{"formula": "cubic Sr2FeCuO6", "sg": "Fm-3m, no. 225", "xc": "CHGNet 0.3.0 (machine-learned potential)", "volume [Å³ per atom]": 11.8}
{"formula": "Ba4Ni2In2O9", "sg": "Fmmm", "xc": "PBE+U", "volume [Å³ per atom]": 17.1}
{"formula": "trigonal GaAl2P2N", "sg": "P3m1, no. 156", "xc": "MS2", "volume [Å³ per atom]": 17.0}
{"formula": "orthorhombic LaTiNS2", "sg": "I2_12_12_1, no. 24", "xc": "DFT-PBEsol", "volume [Å³ per atom]": 17.5}
{"formula": "hexagonal Laves phase CaMg2", "xc": "DFT (r2SCAN)", "volume [Å³ per atom]": 28.3, "measured": "volume 28.74 Å³/atom (293 K, diffraction)"}
{"formula": "rhombohedral ordered Mg0.5Zn0.5O", "sg": "R3m, no. 160", "case": "+1.2% uniaxial strain parallel to [11-20]", "xc": "PET-OMat-S (machine-learned potential)", "volume [Å³ per atom]": 12.4}
{"formula": "trigonal AgCuAl2", "sg": "P3m1, no. 156", "xc": "DFT-PBE", "volume [Å³ per atom]": 15.6}
{"formula": "antiperovskite La3InN", "sg": "Pm-3m", "case": "-1% biaxial strain in the (001) plane", "xc": "DFT (r2SCAN)", "volume [Å³ per atom]": 26.7, "measured": "unstrained La3InN (Pm-3m): volume 26.96 Å³/atom (diffraction)"}
{"formula": "Ba2IrO4", "sg": "I4/mmm", "case": "+3% uniaxial strain along [100]", "xc": "DFT-PBE", "volume [Å³ per atom]": 15.8}
{"formula": "orthorhombic ordered TaW0.5Mo0.5Se4", "sg": "Pmm2, no. 25", "case": "+2.4% biaxial strain parallel to (010)", "xc": "PBE+D3(BJ)", "volume [Å³ per atom]": 21.3}
{"formula": "tetragonal ZnNiPCl", "sg": "I-4m2, no. 119", "xc": "DFT-PBE", "volume [Å³ per atom]": 17.1}
{"formula": "Ga4As3Bi", "sg": "Pmm2", "xc": "GFN1-xTB (tight binding)", "volume [Å³ per atom]": 27.2}
{"formula": "Cu2As2O7", "sg": "C2/m", "xc": "DFT-PBEsol", "volume [Å³ per atom]": 12.4, "measured": "Cu2As2O7 (C2/c): volume 12.40 Å³/atom (293 K, diffraction)"}
{"formula": "tetragonal Ga2AsBi", "sg": "P-4m2, no. 115", "xc": "DFT-PBEsol", "volume [Å³ per atom]": 22.0}
{"formula": "ScTiCo4", "sg": "F-43m", "xc": "DFT-PBEsol", "volume [Å³ per atom]": 12.2}
{"formula": "cubic TiNbCo4", "sg": "F-43m, no. 216", "case": "+0.75% biaxial strain parallel to (001)", "xc": "SevenNet-l3i5 (machine-learned potential)", "volume [Å³ per atom]": 12.6}
{"formula": "tetragonal MnCo4Ni3", "sg": "P-4m2, no. 115", "case": "+1.6% biaxial strain parallel to (100)", "xc": "PET-OMat-S (machine-learned potential)", "volume [Å³ per atom]": 11.2}
{"formula": "tetragonal BaCd2PAs", "sg": "P4mm, no. 99", "xc": "PET-MAD-S 1.6 (machine-learned potential)", "volume [Å³ per atom]": 30.1}
{"formula": "tetragonal Ca3Hg2", "sg": "P4/mbm, no. 127", "xc": "SevenNet-l3i5 (machine-learned potential)", "volume [Å³ per atom]": 30.9}
{"formula": "trigonal Hg3Zn3STe5", "sg": "P3m1, no. 156", "xc": "DFT (r2SCAN)", "volume [Å³ per atom]": 30.4}
{"formula": "tetragonal Ag2TiMoO6", "sg": "P4/mmm, no. 123", "xc": "PBEsol+U", "volume [Å³ per atom]": 11.7}
{"formula": "cubic CoGe", "xc": "PW91", "volume [Å³ per atom]": 12.6}
{"formula": "orthorhombic WRuO4", "sg": "Cmmm, no. 65", "case": "-2.25% biaxial strain parallel to (100)", "xc": "DFT-PBE", "volume [Å³ per atom]": 10.7}
{"formula": "thortveitite-type In2Ge2O7", "xc": "DFT (LDA)", "volume [Å³ per atom]": 12.8, "measured": "volume 12.54 Å³/atom (diffraction)"}